Q: What does r²SCAN+D3(BJ)-ATM give for BaLa2RuO6 (R-3)?
A: The highest spin moment of any atom is 1.353 Bohr magnetons.

Q: What does SG4 give for NiPdAuZn3 (I4/mmm) (remark: doubtful: the cell and its end members may not have kept one structure)?
A: The formation energy referenced to the P4/mmm phases of NiAu2Zn3 and NiPd2Zn3 is -7.012 meV/atom.

Task: estimate the r²SCAN0 result for a S-on-O substitution (site 4 of 4) in Ba3Sn2O7 (Cmmm) (substituted fraction x = 1/14).
Answer: calculated largest spacing between adjacent energy levels near the Fermi level 3.943 eV and calculated HOMO-LUMO gap 3.943 eV

Task: estimate the DFT (r2SCAN) result for ordered Sn0.25Si0.75 (P-4m2).
Answer: a 4.036 angstrom, unit-cell parameter c 11.50 angstrom, ρ 3.598 g/cm^3, nearest-neighbor distance averaged over all atoms 2.457 angstrom and mean nearest-neighbour (NN) distance of tin for a coordination number of 4 2.558 angstrom

Q: What does MS1 give for TiV3 (Cmcm) (remark: doubtful: it includes the strain energy of another functional's geometry)?
A: The heat of formation is 0.07 eV per atom.

Q: What does mTASK give for a P-on-N substitution in Ca3ZnN (Pm-3m) (substituted fraction x = 1/8)?
A: The density of electronic states g(E) within roughly 0.4 eV on either side of the Fermi level is 0.415 states/eV per atom.

Q: What does DFT (r2SCAN) give for La3Cu (P4/mmm)?
A: The calculated band gap is 0.00 eV.

Task: estimate the hybrid DFT (HSE06) result for the (010) surface of Ti2NbB4 (Immm) (8.1 Å film) (remark: doubtful: it includes the strain energy of another functional's geometry).
Answer: E_surf 4.05 J/m^2

Q: What does hybrid DFT (HSE06) give for a neutral native C interstitial in Hf3NbAl2C2 (P3m1) (32 atoms per supercell)?
A: The density of electronic states g(E) within roughly 0.4 eV on either side of the Fermi level is 0.290 states/eV per atom.

Q: What does DFT (PBEsol) give for the (100) AuAg2In surface (I-4m2) (8.3 Å thick film)?
A: The E_surf is 1.00 J/m^2.

Task: estimate the DFT (PBEsol) result for gallium arsenate (C2221).
Answer: heat of formation -1.52 eV per atom
In the lab, GaAsO4 (P3121) shows a formation enthalpy of -240.6 kcal/mol (298 K).

Task: estimate the PBEsol+D3(BJ) result for a neutral Al vacancy (site 1 of 2) in α′-aluminum hydride (72-atom cell, Al-rich growth conditions) (remark: doubtful: it includes the strain energy of another functional's geometry).
Answer: E_form 3.64 eV

Q: What does AM05 give for the (11-20) NiPtO3 surface (R-3) (7.7 Å thick film) (remark: not the ground state)?
A: The WF is 6.22 eV.

Q: What does DFT (PBEsol) give for Ta2SnO6 (C2/m)?
A: The volume is 14.4 A^3/atom.
Experimentally, Ta2SnO6 (Cc) has a volume of 12.85 Å³/atom (diffraction).

Q: What does rVV10 give for Te substituting for Se (site 1 of 3) in Hf2Ti2S5Se3 (Pm) (1 in 6)?
A: The density of electronic states g(E) within roughly 0.4 eV on either side of the Fermi level is 0.247 states/eV per atom.

Task: estimate the hybrid DFT (HSE06) result for the (11-20) Li4BaBi2 surface (R-3m) (12.1 Å thick film).
Answer: E_surf 0.59 J/m^2